Calculated properties

SiCO4 (C2) was studied in PBEsol, where its calculated smallest valence-to-conduction band gap at the same k-point equals 4.764 eV.
Within PBEsol, ordered Hf0.25Ti0.75O2 (R-3m) is found to have a ρ_calc of 6.553 g cm⁻³, an average nearest-neighbour interatomic distance of 2.044 Å, a length of lattice vector a of 3.457 Å, a c of 33.07 Å and an average distance from the Ti site to its 8 nearest neighbors of 2.081 Å.
Mg3ZnS4 (Pm-3m) was studied in HSE06@PBE, where its calculated smallest valence-to-conduction band gap at the same k-point equals 1.270 eV.
In the lab, TiO2 (phase not stated) shows a band gap of 3.22 eV. TiO2 (P6222) was studied in r2SCAN, where its calculated VBM–CBM gap equals 3.76 eV.
Within PBEsol, CdFe2SiO6 (P-3m1) is found to have an electronic density of states near the Fermi level (within about 0.2 eV) of 0.445 states/eV per atom and a spin polarization around the Fermi energy of -60.29 %.
Within r2SCAN, Bi4O4TeSe (Cmmm) is found to have a conduction-band effective mass of 0.16 m_e.
Within PBE+U, FeOCl (P2/c) (+1% uniaxial strain along [100]) is found to have a net magnetization of 0.00 μB per atom.
Experiment gives unstrained PbF2 (Fm-3m) a band gap of 5.84 eV (298 K, reflectance). Within PBE0@PBE, alpha-PbF2 (+2.4% biaxial strain in the (001) plane) is found to have a calculated smallest valence-to-conduction band gap at the same k-point of 6.554 eV.
ordered Na0.4Li0.6FeO2 (P-1) was studied in PBE+U, where its highest spin magnetic moment among all atomic sites equals 4.280 μ_B.
Within HSEsol, TaAlSr2O6 (C2/m) (+3% uniaxial strain along [010], other dimensions held) is found to have a calculated VBM–CBM gap of 4.96 eV.
PbTiBa2O6 (Fm-3m) was studied in LDA, where its conduction-band effective mass equals 0.36 m_e.
Within GFN1-xTB (tight binding), GeSi2N4 (Pm) (-1% biaxial strain in the (100) plane) is found to have a harmonic mean of the directional hole effective masses of 1.956 m_e, a strain energy per atom of 2.319 meV per atom and an avg. in-plane stress (+ = tension) of -3.170 GPa.
InB2N3 (P-6m2) (on the lattice of GaB2N3) was studied in PBEsol+D3, where its calculated VBM–CBM gap equals 0.00 eV.
ordered Ta0.5Nb0.5MoP2 (P3m1) was studied in PBE, where its electronic density of states near the Fermi level (within about 0.2 eV) equals 0.457 states/eV per atom.
Within PBE, ordered MgS0.5Se0.25Te0.25 (P3m1) is found to have a static dielectric constant of 7.5.
When unstrained SrTiO3 (Pm-3m) is measured, the smallest direct gap is 3.85 eV (spectroscopic ellipsometry at room temperature). cubic SrTiO3 (Pm-3m) (-1% uniaxial strain along [001]) was studied in PBEsol, where its calculated smallest valence-to-conduction band gap at the same k-point equals 2.149 eV.